{"compound": "tetragonal ordered Mg0.5Cd0.25Zn0.25O", "space_group": "P4/mmm", "method": "SevenNet-l3i5 (machine-learned potential)", "elastic constant C44 [GPa]": 73.09, "Poisson's ratio (Hill average)": 0.312, "longitudinal speed of sound in a polycrystal [km/s]": 6.754, "transverse speed of sound in a polycrystal [km/s]": 3.533, "elastic Debye temperature [K]": 528.3}
{"compound": "VZn3", "space_group": "Pm-3m", "method": "WC", "elastic constant C44 [GPa]": 96.80, "Poisson's ratio (Hill average)": 0.268, "longitudinal speed of sound in a polycrystal [km/s]": 5.505, "transverse speed of sound in a polycrystal [km/s]": 3.102, "elastic Debye temperature [K]": 432.7}
{"compound": "hexagonal ordered BaAgP0.5As0.5", "space_group": "P-6m2", "method": "SevenNet-0 (machine-learned potential)", "elastic constant C44 [GPa]": 17.77}
{"compound": "hexagonal CdS", "space_group": "P63mc", "system": "constrained to the CdSe lattice", "expt.": "unstrained CdS (P63mc): Poisson's ratio 0.364 (isotropic average of measured elastic constants), transverse speed of sound 1.76 km/s, Debye temperature 216 K (calorimetric, low-temperature limit, T = 0; Mn impurity present); unstrained CdS (hexagonal, class 6mm, P63mc): C44 15 GPa; unstrained CdS (wurtzite, P63mc): longitudinal speed of sound 4.24 km/s", "method": "PET-OMat-S (machine-learned potential)", "elastic constant C44 [GPa]": 16.35, "Poisson's ratio (Hill average)": 0.225, "longitudinal speed of sound in a polycrystal [km/s]": 3.553, "transverse speed of sound in a polycrystal [km/s]": 2.116, "elastic Debye temperature [K]": 224.8}